Task: estimate the PET-MAD-S 1.6 (machine-learned potential) result for Sr4Zn3Ga in Pmm2, #25.
Answer: ΔEf -0.28 eV atom⁻¹

Task: estimate the HSE result for ilmenite-type CuVO3 in R-3, #148 (+1.5% uniaxial deformation along [0001]).
Answer: computed band gap 1.44 eV

Task: estimate the GGA-PBEsol result for HHgOF in Pmn2_1, #31.
Answer: ΔEf -1.05 eV atom⁻¹

Q: What does r²SCAN-L give for Ga5Al2Sb7 in I-4m2, #119 (-2.4% uniaxial deformation along [001])?
A: The computed band gap is 0.54 eV.

Task: estimate the HSE result for ordered Hf1.5Zr0.5O in C2/m, #12.
Answer: ΔEf -1.81 eV atom⁻¹

Task: estimate the PET-MAD-S 1.6 (machine-learned potential) result for K2CdSiS4 in I-42m, #121.
Answer: V/N 28.0 Å³/atom

Measurements on unstrained AuAl2 (Fm-3m) find a volume of 18.00 Å³/atom (diffraction).
Q: What does r²SCAN give for purple plague (AuAl2) (biaxial ε∥ = +2%, (111) plane)?
A: The V/N is 18.5 Å³/atom.

Task: estimate the HISS+SOC result for C18H10Cl2As2O4 in P21/c.
Answer: computed band gap 0.00 eV